{"formula": "Sn3Cu7", "sg": "C2/m", "xc": "r2SCAN", "volume [Å³/atom]": 14.9}
{"formula": "SnAl4GeTe2", "sg": "I-4", "case": "+2.4% uniaxial strain along [110]", "xc": "MACE-MPA-0 (machine-learned potential)", "volume [Å³/atom]": 29.2}
{"formula": "Co3Pt2Pd2Ni", "sg": "P-4m2", "xc": "MACE-MPA-0 (machine-learned potential)", "volume [Å³/atom]": 13.4}
{"formula": "Co8TiY3", "sg": "R3m", "case": "at 5 GPa", "xc": "r2SCAN", "remark": "doubtful", "volume [Å³/atom]": 14.1}
{"formula": "Ca2GeSb2", "sg": "Cmc21", "xc": "PET-OMat-S (machine-learned potential)", "volume [Å³/atom]": 29.6}
{"formula": "ZnCuNiSr", "sg": "R3m", "xc": "r2SCAN", "volume [Å³/atom]": 19.9}
{"formula": "Mo2NiPt", "sg": "Pmm2", "xc": "EAM (force field)", "volume [Å³/atom]": 14.8}
{"formula": "MoSiO2", "sg": "P3m1", "xc": "r²SCAN+rVV10", "volume [Å³/atom]": 11.5}
{"formula": "IrBaNa2O4", "sg": "I-4m2", "xc": "PBEsol", "volume [Å³/atom]": 15.3}
{"formula": "Ni3Mn8Nb", "sg": "P3m1", "xc": "SevenNet-l3i5 (machine-learned potential)", "volume [Å³/atom]": 11.6}
{"formula": "Os3Cr", "sg": "Pmmn", "xc": "PBEsol", "volume [Å³/atom]": 13.3}
{"formula": "Sc2Mg3O6", "sg": "R3m", "xc": "PBEsol", "volume [Å³/atom]": 12.1}
{"formula": "Cu2O", "sg": "Fm-3m", "xc": "r²SCAN+D4", "volume [Å³/atom]": 10.9, "lab value": "Cu2O (Pn-3m): volume 12.97 Å³/atom (diffraction)"}
{"formula": "HgPb5Se6", "sg": "C2/m", "xc": "r2SCAN", "volume [Å³/atom]": 28.6}
{"formula": "CuAl3W10Ti2", "sg": "Fmm2", "case": "+4.5% biaxial strain in the (001) plane", "xc": "r²SCAN+D3(BJ)-ATM", "volume [Å³/atom]": 16.2}
{"formula": "In4Rh6NbTi", "sg": "Cmmm", "xc": "PBEsol", "volume [Å³/atom]": 16.0}